Simulation summary

Crystal; Space group; System; Method; Remark; Result; measured
FeCoC; P2/m, no. 10; spin spiral, turn angle 90°; PBEsol; -; mean distance to the nearest neighbour 1.884 Å; -
Sc3InAlN5; R3m; -; LAK; -; calculated smallest direct gap 2.276 eV; -
C12H8O4S4; C2221, no. 20; -2.4% (001) biaxial strain; r²SCAN+D3(BJ); -; "lattice constant a 3.842 Å; lattice constant b 29.05 Å; lattice constant c 10.40 Å; density 1.971 g/cm³; mean distance to the nearest neighbour 1.260 Å; shortest distance from O to its first shell of neighbours 0.973 Å"; C12H8O4S4 (C2221): a = 3.999, b = 29.96, c = 10.493 Å (293 K, diffraction, on the paper's own axes)
ilmenite NiTiO3; R-3, no. 148; under 4 GPa pressure; PBEsol; -; "hole mass (harmonic mean over directions) 1.579 m_e; largest spin moment on one atom 1.475 μB"; NiTiO3 (trigonal, R-3) at ambient pressure: ordered moment = 2.2 μB (for Ni, 4.2 K)
C16H4Cl4N4; P-1; -0.5% biaxial strain in the (010) plane; rVV10; -; volume 12.4 Å³ per atom; unstrained C16H4Cl4N4 (P-1): volume = 12.89 Å³/atom (296 K, diffraction)
Mo2Ru3; P3m1, no. 156; under 12 GPa pressure; MACE-MPA-0 (machine-learned potential); -; volume 14.1 Å³ per atom; -
Na2Zn2AsP; P-4m2, no. 115; -; PBEsol; -; volume 19.3 Å³ per atom; -
Hf2Ta3As4; Cm, no. 8; -; PET-MAD-S 1.6 (machine-learned potential); -; lowest optical phonon at the zone centre (negative if imaginary) 78.45 cm⁻¹; -
orthorhombic SrZrO3; Pnma, no. 62; +3% (100) biaxial strain; r²SCAN; doubtful; hole mass (harmonic mean over directions) 2.401 m_e; -
GaSc3N3As; P3m1; -; PET-MAD-S 1.6 (machine-learned potential); -; volume 16.1 Å³ per atom; -
MgBH5; C2/c, no. 15; -; HSE06; -; "calculated smallest direct gap 6.274 eV; hole mass (harmonic mean over directions) 1.364 m_e"; -
MoRh2Al3; P4/mmm, no. 123; -; PET-OMat-S (machine-learned potential); -; "elastic constant C44 109.6 GPa; Poisson's ratio (Hill average) 0.316; longitudinal speed of sound in a polycrystal 6.105 km/s; transverse speed of sound in a polycrystal 3.163 km/s; elastic Debye temperature 436.2 K"; -
KGeVCl6; C2, no. 5; FM configuration; SCAN0; -; calculated band gap 2.96 eV; -
Ba2MgAg3Sn4; P-4m2, no. 115; -; PBEsol; -; formation energy -0.46 eV per atom; -
monoclinic wolframite-type CuWO4; -; -; LDA; not the ground state; "density of states within about 0.4 eV of the Fermi level 0.554 states/eV per atom; largest spin moment on one atom 0.000 μB"; CuWO4 (P-1): ordered moment = 0.67 μB (for Cu)
Hf4NbWN6; Amm2, no. 38; -; r²SCAN; -; "density of states within about 0.4 eV of the Fermi level 0.304 states/eV per atom; shear modulus (Hill average) 172.7 GPa; Young's modulus (Hill average) 433.8 GPa; Poisson's ratio (Hill average) 0.256; longitudinal speed of sound in a polycrystal 6.284 km/s; transverse speed of sound in a polycrystal 3.600 km/s"; -
FeAsP; P2/m, no. 10; -; HSE06; -; mean distance from the Fe site to its 6 nearest neighbours 2.290 Å; -
Zr2Pd7; C2/m, no. 12; -; PBEsol; -; formation energy -0.57 eV per atom; -
C6Al2Cl10N2S4; P-1, no. 2; -; HSE06+D3; -; calculated smallest direct gap 1.510 eV; -
Sn3C4Si3; Imm2; -; vdW-DF2; -; density of states within about 0.2 eV of the Fermi level 0.216 states/eV per atom; -
litharge (PbO); -; under +4.5% shear between [100] and [001]; HSE06; -; calculated band gap 1.89 eV; unstrained PbO (α-PbO litharge, tetragonal, P4/nmm): band gap = 1.92 eV
K3Ag2AuAs2; C2/m, no. 12; +2.4% (001) biaxial strain; HSEsol; -; calculated smallest direct gap 1.646 eV; -
NbMoWPt2Si6; P1, no. 1; 100% unlike-species pairs, P1 ordering; HSEsol; doubtful: it includes the strain energy of another functional's geometry; energy relative to the Cm order -0.018 meV/atom; -
SrMg2Hg6; Immm, no. 71; -; r²SCAN; -; density of states within about 0.2 eV of the Fermi level 0.336 states/eV per atom; -